{"formula": "Al₂GaP₂As", "sg": "I4̄m2", "case": "+4.5% uniaxial strain along [110]", "xc": "LDA (VWN)", "calculated minimum direct band gap [eV]": 1.325}
{"formula": "3R-molybdenum diselenide", "case": "+1% uniaxial strain along [1-100]", "xc": "PET-MAD-S 1.6+D3(BJ) (machine-learned potential)", "remark": "without LO-TO splitting", "highest phonon wavenumber at q = 0 (without LO–TO splitting) [cm^-1]": 353, "lab value": "MoSe2 (bilayer, P63/mmc): highest zone-centre phonon 354 cm⁻¹ (few layers, 2 layers, 4 K, near-resonant Raman)"}
{"formula": "AgCo₂Zr₂", "sg": "Immm", "case": "-0.75% biaxial strain in the (001) plane", "xc": "TM", "density of states within about 0.2 eV of the Fermi energy [states/eV per atom]": 0.713, "spin polarization near EF [%]": 8.26, "highest spin magnetic moment among all atomic sites [μ_B]": 0.589}
{"formula": "Sn5Ge4Si", "sg": "Imm2", "case": "at 4 GPa", "xc": "r²SCAN+SOC", "density of states within about 0.2 eV of the Fermi energy [states/eV per atom]": 0.042}
{"formula": "AlB2-type magnesium diboride", "xc": "HSE06", "remark": "without LO-TO splitting", "highest phonon wavenumber at q = 0 (without LO–TO splitting) [cm^-1]": 734}
{"formula": "RhLaTe", "sg": "F4̄3m", "xc": "r2SCAN", "calculated Eg [eV]": 0.92}
{"formula": "CoNiF2Br2", "sg": "Pm", "xc": "HSE06", "net magnetic moment μ [Bohr magnetons per atom]": 0.83}
{"formula": "antiperovskite SnSr₃O", "xc": "SevenNet-0 (machine-learned potential)", "formation energy [eV atom⁻¹]": -1.55}
{"formula": "VTi₂Si₃", "sg": "Amm2", "case": "+0.8% biaxial strain in the (100) plane", "xc": "TASK", "calculated Eg [eV]": 0.00}
{"formula": "NbTaV", "sg": "I4mm", "xc": "PET-OMat-S (machine-learned potential)", "lowest optical-branch frequency at the BZ center (negative for an imaginary mode) [cm^-1]": 141.4}
{"formula": "InRh₃Ca₂", "sg": "R3̄m", "xc": "PET-OMat-S (machine-learned potential)", "K0 [GPa]": 98}
{"formula": "Ru₂Ni₂Sr₂Si₃Ge", "sg": "C2", "xc": "PET-OMat-S (machine-learned potential)", "cell volume per atom [A^3/atom]": 17.9}
{"formula": "CuCdSr₂", "sg": "R3m", "xc": "MACE-MPA-0 (machine-learned potential)", "K0 [GPa]": 19}
{"formula": "AlGa₃As₃Sb", "sg": "R3m", "xc": "LDA", "remark": "without LO-TO splitting", "highest phonon wavenumber at q = 0 (without LO–TO splitting) [cm^-1]": 344}
{"formula": "K₅H₄F", "sg": "Immm", "xc": "r2SCAN", "static εr": 6.9}
{"formula": "Al₂GeO", "sg": "I4̄2d", "xc": "PET-OMAD-S (machine-learned potential)", "lowest optical-branch frequency at the BZ center (negative for an imaginary mode) [cm^-1]": 60.88}